Calculated properties

Ag3Pd5Ni2 (Pm)
functional: GGA-PBEsol
cell volume per atom: 14 Å^3/atom

monoclinic ordered ZrSi<sub>0.25</sub>Ge<sub>1.75</sub> (Cm, No. 8)
functional: r²SCAN
cell volume per atom: 18 Å^3/atom

Hf3Se2 (I4/mmm), +1.5% uniaxial strain along [110]
functional: HSE06+D3(BJ)
cell volume per atom: 20 Å^3/atom

trigonal ordered In<sub>0.25</sub>Ga<sub>0.75</sub>Te<sub>0.75</sub>Se<sub>0.25</sub> (P3m1, No. 156), -0.75% biaxial strain in the (0001) plane
functional: DFT-LDA
cell volume per atom: 28 Å^3/atom

orthorhombic BaMgAg<sub>2</sub>Au (Imm2, No. 44)
functional: PET-MAD-S 1.6 (machine-learned potential)
cell volume per atom: 25 Å^3/atom

tetragonal CuScS<sub>2</sub> (I-42d, No. 122)
functional: r²SCAN
cell volume per atom: 21 Å^3/atom
observed: CuScS2 (P3m1): volume = 18.40 Å³/atom (diffraction)

Sr2GaO3H (I4mm)
functional: MACE-MPA-0 (machine-learned potential)
cell volume per atom: 14 Å^3/atom

trigonal Rh<sub>2</sub>In<sub>3</sub> (P-3m1, No. 164), at 8 GPa
functional: r²SCAN
cell volume per atom: 18 Å^3/atom

rhombohedral Sc<sub>2</sub>Co<sub>3</sub>Ga (R-3m, No. 166), +1% uniaxial strain along [1-100]
functional: HSE
cell volume per atom: 14 Å^3/atom

monoclinic ordered In<sub>0.5</sub>AlGa<sub>0.5</sub>NSb (Pm, No. 6)
functional: HISS
cell volume per atom: 19 Å^3/atom

tetragonal Zn<sub>5</sub>InGe (P4/mmm, No. 123)
functional: r²SCAN
cell volume per atom: 18 Å^3/atom

montroydite (HgO) (Pnma, No. 62)
functional: vdW-DF-cx
remark: doubtful: it relaxed to a cell whose proportions differ from the given one's by over 8%
cell volume per atom: 15 Å^3/atom
observed: volume = 16.07 Å³/atom (diffraction)

monoclinic ordered CsK<sub>1.5</sub>Na<sub>0.5</sub>H<sub>2</sub>F (C2, No. 5), +1.5% biaxial strain in the (001) plane
functional: r²SCAN+SOC
cell volume per atom: 24 Å^3/atom

hexagonal ordered Mg<sub>0.5</sub>Zn<sub>1.5</sub>Ni (P6/mmm, No. 191)
functional: r²SCAN
cell volume per atom: 14 Å^3/atom

cubic ordered CdS<sub>0.25</sub>Se<sub>0.75</sub> (P-43m, No. 215)
functional: GGA-PBEsol
cell volume per atom: 27 Å^3/atom

zinc-blende BP (F-43m)
functional: r²SCANh
cell volume per atom: 12 Å^3/atom
observed: volume = 11.68 Å³/atom (diffraction)

tetragonal Mg<sub>5</sub>Au (P4/mmm, No. 123)
functional: DFT-LDA
cell volume per atom: 20 Å^3/atom

tetragonal CsPbBr<sub>3</sub> (I4/mcm, No. 140), +0.8% biaxial strain in the (110) plane
functional: MACE-MPA-0 (machine-learned potential)
cell volume per atom: 43 Å^3/atom
observed: unstrained CsPbBr3 (Pnma): volume = 39.83 Å³/atom (diffraction)

rhombohedral RbScTe<sub>2</sub> (R-3m, No. 166), +1% uniaxial strain along [1-100]
functional: DFT-LDA
cell volume per atom: 32 Å^3/atom

tetragonal Cd<sub>6</sub>S<sub>3</sub>Se<sub>2</sub>Te (P-4m2, No. 115)
functional: BEEF-vdW
cell volume per atom: 30 Å^3/atom

tetragonal Ag<sub>2</sub>ZnBr<sub>4</sub> (I-4, No. 82)
functional: HSE
cell volume per atom: 31 Å^3/atom

tetragonal ordered Sn<sub>0.1</sub>Ge<sub>0.3</sub>Si<sub>0.6</sub> (I-4m2, No. 119), -2% uniaxial strain along [110]
functional: r²SCAN
cell volume per atom: 22 Å^3/atom

trigonal MgPb<sub>3</sub>Sn<sub>2</sub>Se<sub>6</sub> (P3m1, No. 156)
functional: PET-OMAD-S (machine-learned potential)
cell volume per atom: 26 Å^3/atom

chalcopyrite CuGaSe2 (I-42d), +0.8% uniaxial strain along [100]
functional: r²SCAN+D3(BJ)-ATM
cell volume per atom: 22 Å^3/atom
observed: unstrained CuGaSe2 (I-42d): volume = 21.76 Å³/atom (293 K, diffraction)